DFT results

CuPt-ordered In<sub>2</sub>PAs in No. 160, +0.5% uniaxial strain along [0001] / PBE0 / calculated band gap: 1.22 eV
PbSnO3 in Amm2 / GW (G0W0@PBE) / calculated band gap: 1.96 eV [expt.: PbSnO3 (Fd-3m): band gap = 2.8 eV (powder, UV-vis diffuse reflectance)]
rocksalt sodium fluoride in No. 225 / GW (G0W0@PBE) / calculated band gap: 10.66 eV [expt.: band gap = 11.6 eV (NaCl structure)]
HfTiO4 in P4/nbm / HSE / calculated band gap: 4.64 eV [expt.: HfTiO4 (orthorhombic, Pbcn): optical gap = 3.42 eV (film, annealed, indirect allowed transition, XPS Hf:Ti 0.38:0.62, optical absorption)]
Pb2RuTaO6 in Pmm2 / GGA-PBE / calculated band gap: 0.00 eV
C15 ZrMo<sub>2</sub>, +0.8% biaxial strain in the (001) plane / DFT-LDA / calculated band gap: 0.00 eV [expt.: unstrained ZrMo2 (Laves, Fd-3m): band gap = 0 eV (a metal, no gap)]
Sn<sub>4</sub>Te<sub>3</sub>Se, freestanding sheet / HSEsol / calculated band gap: 1.14 eV
HfZr<sub>3</sub>O<sub>8</sub> in No. 115, -4.5% biaxial strain in the (001) plane, other dimensions held / HSE06@PBE / calculated band gap: 6.29 eV
YSc<sub>3</sub>Al<sub>2</sub>N<sub>6</sub> in No. 5 / LDA (VWN) / calculated band gap: 0.45 eV
rocksalt indium nitride in No. 225, -2.25% biaxial strain in the (001) plane, other dimensions held / MS2 / calculated band gap: 0.37 eV [expt.: unstrained InN (P63mc): band gap = 0.67 eV (direct)]
NbTaCo<sub>6</sub> in No. 123 / GGA-PBEsol / calculated band gap: 0.00 eV
Ga<sub>3</sub>AlP<sub>4</sub> in No. 38, -2% biaxial strain in the (001) plane / r2SCAN+D3(BJ) / calculated band gap: 1.75 eV